First-principles data

According to PET-OMat-S (machine-learned potential), CdHgZn2Te3Se in Cm has a mean atomic volume of 31.4 Å^3/atom. According to PET-OMat-S (machine-learned potential), TaAl in Cmmm (remark: doubtful: it relaxed to a cell whose proportions differ from the given one's by over 8%) has a mean atomic volume of 16.8 Å^3/atom. According to PET-OMAD-S (machine-learned potential), GaAlS2Se in Cm (+2.4% uniaxial strain along [010]) has a mean atomic volume of 22.7 Å^3/atom. At the HISS level, ordered Ta0.5Nb0.5Bi in Pmm2 (+1% (010) biaxial strain) shows a mean atomic volume of 22.4 Å^3/atom. At the vdW-DF-C09 level, CaMg5Se6 in C2/m (under an applied pressure of 8 GPa) shows a mean atomic volume of 19.3 Å^3/atom. According to HSE06, ordered In0.5Ga0.5P0.5Sb0.5 in Pmm2 has a mean atomic volume of 27.1 Å^3/atom. According to r²SCAN, Mg2Sb2SeS3I2 in Cm has a mean atomic volume of 26.4 Å^3/atom. At the PBEsol level, CdPb2S3 in Immm (-1.6% biaxial strain in the (001) plane) shows a mean atomic volume of 23.2 Å^3/atom. At the PBEsol level, In3AlN3P in Cm shows a mean atomic volume of 16.1 Å^3/atom. At the PET-MAD-S 1.6 (machine-learned potential) level, Ge2Sn4SiC in Amm2 (uniaxial strain ε = -1.6% along [100]) shows a mean atomic volume of 24.8 Å^3/atom. At the r²SCAN level, Ga2CrN3 in C2/m shows a mean atomic volume of 9.3 Å^3/atom. According to LDA, MgCa2F6 in P-31m has a mean atomic volume of 12.6 Å^3/atom. At the PBEsol level, FeRuB2 in Imm2 shows a mean atomic volume of 9.2 Å^3/atom. According to PBEsol, VPd2Au in P4/mmm (uniaxial strain ε = +1.5% along [100]) has a mean atomic volume of 14.8 Å^3/atom. According to LDA, MgBePN3 in Cm has a mean atomic volume of 9.3 Å^3/atom. At the r²SCAN+D3(BJ)+SOC level, Sc3ZnAlIn in I4/mmm shows a mean atomic volume of 19.6 Å^3/atom. At the HSE06+D3(BJ) level, AuNO2F6 in P2/m (under an applied pressure of 1 GPa) shows a mean atomic volume of 13.0 Å^3/atom. At the MACE-MPA-0 (machine-learned potential) level, TaNb2N3 in P63mc shows a mean atomic volume of 12.8 Å^3/atom. In experiments on unstrained MnPd (Pm-3m), the volume is 15.63 Å³/atom (diffraction). According to LDA, B2 MnPd in Pm-3m (+1% biaxial strain in the (110) plane) (remark: not the ground state) has a mean atomic volume of 14.0 Å^3/atom. According to r²SCAN, RbLiMgTe2 in I-4m2 has a mean atomic volume of 32.3 Å^3/atom. At the rVV10 level, InSbS3 in Cmc21 (uniaxial strain ε = -1.2% along [010]) shows a mean atomic volume of 24.5 Å^3/atom. In the lab, RbCl (Fm-3m) shows a volume of 35.63 Å³/atom (diffraction). According to HSE06, RbCl in P63/mmc has a mean atomic volume of 36.9 Å^3/atom. At the PBEsol level, Nb2Mo2V3CrC4 in I4mm shows a mean atomic volume of 11.4 Å^3/atom. At the r²SCAN level, ordered Hf0.5Zr1.5Ag in P4mm shows a mean atomic volume of 21.1 Å^3/atom.